{"compound": "MgCdSn2P4", "space_group": "I-4", "system": "ε_biax = +3% in the (001) plane", "method": "PET-OMat-S (machine-learned potential)", "volume per atom [Å^3/atom]": 26}
{"compound": "beta-carborundum", "system": "ε_biax = -1% in the (001) plane", "method": "SCAN", "remark": "without LO-TO splitting", "maximum zone-center phonon frequency (no LO-TO splitting) [1/cm]": 805, "observed": "unstrained SiC (3C (zinc blende), F-43m): highest zone-centre phonon 797.5 cm⁻¹ (292 K, FTIR reflectance)"}